[r²SCAN] Ti4Mo2CN (P-3m1): V/N = 13 Å³ per atom
[PET-OMAD-S (machine-learned potential)] K4TeSe (P4/mmm): polycrystalline transverse sound velocity = 1.796 km/s, elastic Debye temperature θ_D = 173.6 K
[GGA-PBEsol] TaNb2C3 (P-3m1): V/N = 11 Å³ per atom
[r2SCAN+rVV10] HAlO2 (Pmn21): reciprocal of the direction-averaged inverse hole effective mass = 1.179 m0
[GGA-PBEsol] Ti3W3Al2 (R32): bulk modulus = 183 GPa
[PET-OMat-S (machine-learned potential)] wurtzite AlN (P63mc), under 8 GPa: V/N = 10 Å³ per atom; vs expt.: AlN (P63mc) at ambient pressure: volume = 10.43 Å³/atom (diffraction)
[GGA-PBEsol] LiAlSi (P4/nmm): ρ_ph(300 K) along c = 261.4 uOhm cm
[PET-OMAD-S (machine-learned potential)] LuAuGe (P63mc): V/N = 19 Å³ per atom; vs expt.: volume = 19.68 Å³/atom (diffraction)
[GGA-PBE] BeZnS2 (P-4m2): elastic Debye temperature θ_D = 474.3 K
[GGA-PBEsol] NaCl-type ScAs, under biaxial strain of +2.4% in the (001) plane: density of states N(E) averaged over approximately E_F ± 0.2 eV = 0.139 states/eV per atom, Drude ħω_p (rms average over x, y and z) = 2.942 eV, basal-plane Drude plasma energy ħω_p = 2.877 eV, bare c-axis plasma frequency ω_p,c = 3.068 eV, orientationally averaged ρλ figure of merit = 40.78 10⁻¹⁶ Ω m², ρλ figure of merit for basal-plane transport = 42.38 10⁻¹⁶ Ω m²
[GGA-PBEsol] Zr2TaC2N (P-3m1): elastic stiffness c33 = 493.1 GPa, elastic stiffness c44 = 218.7 GPa, Drude ħω_p (rms average over x, y and z) = 5.870 eV, basal-plane Drude plasma energy ħω_p = 6.205 eV, bare c-axis plasma frequency ω_p,c = 5.135 eV, orientationally averaged ρλ figure of merit = 10.92 10⁻¹⁶ Ω m²
[GGA-PBEsol] cubic SrF2, under biaxial strain of -1.2% in the (001) plane: V/N = 16 Å³ per atom; vs expt.: unstrained SrF2 (Fm-3m): volume = 15.54 Å³/atom (diffraction)
[revPBE] MgPbSe2 (P4/mmm) (remark: doubtful: it includes the strain energy of another functional's geometry): mixing energy relative to PbSe and MgSe in the Fm-3m structure = 130.4 meV/atom
[GGA-PBE] ordered ZnSe0.5Te0.5 (R3m): V/N = 26 Å³ per atom
[GGA-PBEsol] Mg2Si (Fm-3m): lowest zone-center optical phonon frequency (negative if imaginary) = 259.9 1/cm, mean phonon thermal conductivity κ_ph at a temperature of 300 K = 10.48 W/m-K, average lattice thermal conductivity of the isotopically pure crystal at room temperature = 11.12 W/m-K; vs expt.: thermal conductivity = 7.78 W/(m K) (300 K)
[GGA-PBE] YGaN2 (P-4m2), under biaxial strain of -3% in the (001) plane: V/N = 15 Å³ per atom